First-principles data

Within PBEsol, PdGeTe [Pmn21, No. 31] (remark: without LO-TO splitting) is found to have a highest phonon wavenumber at q = 0 (without LO–TO splitting) of 224 cm-1.

Within PBEsol, MgHg2WN4 (magnesium mercury tungsten nitride) [I-42m, No. 121] (remark: without LO-TO splitting) is found to have a highest phonon wavenumber at q = 0 (without LO–TO splitting) of 859 cm-1.

Within PET-OMat-S+D3(BJ) (machine-learned potential), AsCl2Br [P1, No. 1] (remark: without LO-TO splitting) is found to have a highest phonon wavenumber at q = 0 (without LO–TO splitting) of 343 cm-1.

CsRbGeCl4 [I4mm] (+2% uniaxial strain along [110]) was studied in HSE06 (remark: without LO-TO splitting), where its highest phonon wavenumber at q = 0 (without LO–TO splitting) equals 212 cm-1.

Within r²SCAN, Sc3Zr2TiCo6 [Cmmm] (+2.4% biaxial strain in the (001) plane, other dimensions held) (remark: doubtful; without LO-TO splitting) is found to have a highest phonon wavenumber at q = 0 (without LO–TO splitting) of 279 cm-1.

LiYTe2 (lithium yttrium telluride) [P-3m1, No. 164] was studied in MACE-MPA-0 (machine-learned potential) (remark: without LO-TO splitting), where its highest phonon wavenumber at q = 0 (without LO–TO splitting) equals 244 cm-1.

Within LDA, GaCl (gallium monochloride) [Cmcm, No. 63] (+1.6% uniaxial strain along [001]) (remark: doubtful: it relaxed to a cell whose proportions differ from the given one's by over 8%; without LO-TO splitting) is found to have a highest phonon wavenumber at q = 0 (without LO–TO splitting) of 311 cm-1.

Within HSE06, intermetallic Pd2PtAg [P4/mmm, No. 123] (remark: without LO-TO splitting) is found to have a highest phonon wavenumber at q = 0 (without LO–TO splitting) of 192 cm-1.

Within PBEsol, Pt2RbKCs2C4 [Cm, No. 8] (-3% biaxial strain in the (010) plane) (remark: without LO-TO splitting) is found to have a highest phonon wavenumber at q = 0 (without LO–TO splitting) of 1920 cm-1.

WPd4 [R-3m] was studied in r²SCAN (remark: without LO-TO splitting), where its highest phonon wavenumber at q = 0 (without LO–TO splitting) equals 217 cm-1.

RbCeS2 [R-3m] (+2.4% uniaxial strain along [1-100]) was studied in MACE-MPA-0 (machine-learned potential) (remark: without LO-TO splitting), where its highest phonon wavenumber at q = 0 (without LO–TO splitting) equals 226 cm-1.

intermetallic MgLaY [I4mm, No. 107] was studied in r²SCAN (remark: without LO-TO splitting), where its highest phonon wavenumber at q = 0 (without LO–TO splitting) equals 220 cm-1.

intermetallic Al3Y [Pm-3m, No. 221] (on the lattice of Mg3Y) was studied in PET-MAD-S 1.6 (machine-learned potential) (remark: without LO-TO splitting), where its highest phonon wavenumber at q = 0 (without LO–TO splitting) equals 178 cm-1.

Within PET-OMat-S (machine-learned potential), AuNa3C4N4 [R3c, No. 161] (remark: without LO-TO splitting) is found to have a highest phonon wavenumber at q = 0 (without LO–TO splitting) of 2121 cm-1.

intermetallic MgYPd2 [P4/mmm, No. 123] was studied in PBEsol (remark: without LO-TO splitting), where its highest phonon wavenumber at q = 0 (without LO–TO splitting) equals 284 cm-1.

Within PBEsol, chalcopyrite cadmium germanium arsenide [I-42d, No. 122] (remark: without LO-TO splitting) is found to have a highest phonon wavenumber at q = 0 (without LO–TO splitting) of 259 cm-1. In the lab, CdGeAs2 (I-42d) shows a highest zone-centre phonon of 273.7 cm⁻¹ (room-temperature micro-Raman).

Within PET-OMAD-S (machine-learned potential), CaMgAl4 [F-43m] (remark: without LO-TO splitting) is found to have a highest phonon wavenumber at q = 0 (without LO–TO splitting) of 389 cm-1.

Within r²SCAN, MgZn2Ga3 [Cmmm] (remark: without LO-TO splitting) is found to have a highest phonon wavenumber at q = 0 (without LO–TO splitting) of 248 cm-1.

Within rVV10, TeOBr2I2 [C2/m] (remark: without LO-TO splitting) is found to have a highest phonon wavenumber at q = 0 (without LO–TO splitting) of 188 cm-1.

Bi3Al3Cd3SeS2 [Cm, No. 8] (on the lattice of Cd3Ga3Bi3SeS2) was studied in PET-OMat-S (machine-learned potential) (remark: without LO-TO splitting), where its highest phonon wavenumber at q = 0 (without LO–TO splitting) equals 379 cm-1.

CsNaMoCl6 (cesium sodium molybdenum chloride) [P312, No. 149] (-1.2% biaxial strain in the (0001) plane) was studied in r²SCAN (remark: without LO-TO splitting), where its highest phonon wavenumber at q = 0 (without LO–TO splitting) equals 326 cm-1.

VCu3S3Se [R3m, No. 160] (+0.75% uniaxial strain along [11-20]) was studied in PBEsol (remark: without LO-TO splitting), where its highest phonon wavenumber at q = 0 (without LO–TO splitting) equals 444 cm-1.

Within PET-OMat-S+D3(BJ) (machine-learned potential), InGa3Te3Se [P3m1] (+1.5% biaxial strain in the (0001) plane, other dimensions held) (remark: without LO-TO splitting) is found to have a highest phonon wavenumber at q = 0 (without LO–TO splitting) of 273 cm-1.

Within PET-MAD-S 1.6 (machine-learned potential), CaCs2GeCl6 [Fm-3m, No. 225] (remark: without LO-TO splitting) is found to have a highest phonon wavenumber at q = 0 (without LO–TO splitting) of 270 cm-1.

KYO2 [P63/mmc] was studied in r2SCAN+D3(BJ)-ATM (remark: without LO-TO splitting), where its highest phonon wavenumber at q = 0 (without LO–TO splitting) equals 524 cm-1.

TeAsBr [P3m1, No. 156] (on the lattice of TeAsCl) was studied in r2SCAN+D3(BJ) (remark: without LO-TO splitting), where its highest phonon wavenumber at q = 0 (without LO–TO splitting) equals 243 cm-1.

Within HSE06, RbK5P2 (rubidium potassium phosphide) [P3m1, No. 156] (-0.75% biaxial strain in the (0001) plane) (remark: without LO-TO splitting) is found to have a highest phonon wavenumber at q = 0 (without LO–TO splitting) of 171 cm-1.

CsCl-type cobalt aluminide (+3.6% shear strain between [110] and [001]) was studied in HSE06 (remark: without LO-TO splitting), where its highest phonon wavenumber at q = 0 (without LO–TO splitting) equals 369 cm-1.

intermetallic Ta8Al [I4/mmm, No. 139] (-1% biaxial strain in the (001) plane) was studied in PET-OMAD-S (machine-learned potential) (remark: without LO-TO splitting), where its highest phonon wavenumber at q = 0 (without LO–TO splitting) equals 318 cm-1.

Within MACE-MPA-0 (machine-learned potential), intermetallic MgAl [P4/mmm, No. 123] (remark: without LO-TO splitting) is found to have a highest phonon wavenumber at q = 0 (without LO–TO splitting) of 258 cm-1.

Within PBEsol, SbInSe3 [P21/m, No. 11] (on the lattice of SbInS3) (remark: without LO-TO splitting) is found to have a highest phonon wavenumber at q = 0 (without LO–TO splitting) of 212 cm-1.

GaSnIO6 [P312] was studied in BLYP (remark: without LO-TO splitting), where its highest phonon wavenumber at q = 0 (without LO–TO splitting) equals 578 cm-1.